When HfO2 (phase not stated) at ambient pressure is measured, the smallest direct gap is 5.9 eV. With WC, we obtain for HfO2 in No. 29 (pressurized to 2.5 GPa) a calculated smallest direct gap of 4.560 eV.

Calculations on Cs3Au2I in No. 71 (uniaxial strain ε = -1% along [001]) with PBEsol yield a calculated smallest direct gap of 2.698 eV.

Calculations on InGaSTe2 in No. 9 with LDA yield a calculated smallest direct gap of 1.041 eV.

Calculations on BeHgMg2S4 in R3m with HSE06 yield a calculated smallest direct gap of 2.296 eV.

With evGW0@r2SCAN, we obtain for BaAg2GeSSe3 in No. 1 ([100] axis strained by +2%, remaining dimensions unchanged) a calculated smallest direct gap of 1.714 eV.

With TASK, we obtain for Mg6HfO8 in No. 225 (at the lattice parameters of Mg6GeO8) a calculated smallest direct gap of 7.055 eV.

Calculations on Sr2TiO4 in No. 55 (at the lattice parameters of Sr2HfO4) with r2SCAN+rVV10 yield a calculated smallest direct gap of 2.983 eV.

With HSE06, we obtain for TlNbO3 in No. 99 a calculated smallest direct gap of 3.613 eV.

With r2SCANh, we obtain for TiSiC2 in No. 160 (pressurized to 3 GPa) a calculated smallest direct gap of 2.230 eV.

With HISS, we obtain for In2GaAl2P5 in No. 160 a calculated smallest direct gap of 2.432 eV and a hole mass (harmonic mean over directions) of 0.299 m_e.

Measurements on unstrained LiTaO3 (R3c) find a smallest direct gap of 4.9 eV (298 K). Calculations on ferroelectric LiTaO3 in No. 161 ((10-10) biaxial strain, ε = +1.6%) with GW (G0W0@PBEsol) yield a calculated smallest direct gap of 5.450 eV.

Calculations on InGa3Al2As6 in No. 25 (at the lattice parameters of InGa3Al2P6) with r²SCAN yield a calculated smallest direct gap of 1.329 eV.

Calculations on KMgCuSe2 in P2/c with DSH yield a calculated smallest direct gap of 4.433 eV.

Calculations on NaLaSe2 in No. 166 with r²SCAN yield a calculated smallest direct gap of 3.045 eV.

Calculations on Cs2TlCl5 in I4mm with HSE06 yield a calculated smallest direct gap of 3.521 eV and a hole mass (harmonic mean over directions) of 2.423 m_e.

Calculations on RaSnF6 in No. 148 (pressurized to 3 GPa) with SOGGA11-X yield a calculated smallest direct gap of 10.09 eV.

In the lab, Al0.2In0.8P (P63mc) shows a band gap of 1.8 eV (nanostructure, 300 K, broad cathodoluminescence peak assigned to the shell). With PBEsol, we obtain for In4AlP5 in R3m a calculated smallest direct gap of 0.893 eV.

With DD-RSH-CAM, we obtain for NaAgF2 in P63/mmc a calculated smallest direct gap of 7.038 eV.

Measurements on unstrained SiO2 (P42/mnm) find an optical gap of 8.75 eV (single crystal, 290 K, optical absorption threshold). Calculations on SiO2 in No. 20 (uniaxial strain ε = +1.5% along [001]) with PBEsol0 yield a calculated smallest direct gap of 8.210 eV.

Calculations on Cd2Be2STe3 in No. 156 with r²SCAN yield a calculated smallest direct gap of 0.908 eV.

With HSE06, we obtain for K2HgSiSe4 in No. 121 (uniaxial strain ε = -1.2% along [001]) a calculated smallest direct gap of 2.927 eV.

With PBEsol, we obtain for LiInO2 in No. 156 a calculated smallest direct gap of 2.448 eV.

With HSE06, we obtain for Hg2Zn3S2Te3 in Imm2 (+1% uniaxial strain along [100]) a calculated smallest direct gap of 0.757 eV, an energy relative to the unstrained cell of 0.516 meV/atom and a uniaxial stress, positive in tension of 0.598 GPa.

With PBE0, we obtain for Mg6SeTe5 in No. 146 ((10-10) biaxial strain, ε = +3%) a calculated smallest direct gap of 3.451 eV, an energy relative to the unstrained cell of 11.02 meV/atom and a mean in-plane stress, positive in tension of 1.840 GPa.

With evGW0@r2SCAN, we obtain for PCl2Br in No. 1 (at the lattice parameters of AsCl2Br) a calculated smallest direct gap of 4.850 eV.

Calculations on RbScO2 in No. 194 (pressurized to 4.5 GPa) with TPSSh yield a calculated smallest direct gap of 5.034 eV.

With HSE06, we obtain for LiZn2ScSe4 in I-42m (on the lattice of LiZn2GaSe4) a calculated smallest direct gap of 3.304 eV.

Calculations on TlAuI2 in No. 12 ([001] axis strained by +1%, remaining dimensions unchanged) with HSE06 yield a calculated smallest direct gap of 2.961 eV.

In experiments on BP (F-43m), the smallest direct gap is 4.25 eV (film, photo- and electroreflectance). Calculations on cubic BP (shear strain of +4.5% between the [110] and [001] directions) with HSE06 yield a calculated smallest direct gap of 3.714 eV, an energy relative to the unstrained cell of 14.58 meV/atom and a shear stress of 8.964 GPa.

Experiment gives GaP0.5As0.5 (alloy, F-43m) a smallest direct gap of 2.04 eV (polycrystal, 1e+17 carriers per cm³, 300 K, electroreflectance). Calculations on Ga2PAs in No. 26 with HSE06 yield a calculated smallest direct gap of 1.774 eV.

Calculations on In5GaAs2Sb4 in No. 5 with HISS yield a calculated smallest direct gap of 0.546 eV and a hole mass (harmonic mean over directions) of 0.085 m_e.

With HSE06, we obtain for CuAuCdGeTe4 in No. 82 a calculated smallest direct gap of 0.347 eV and a hole mass (harmonic mean over directions) of 0.091 m_e.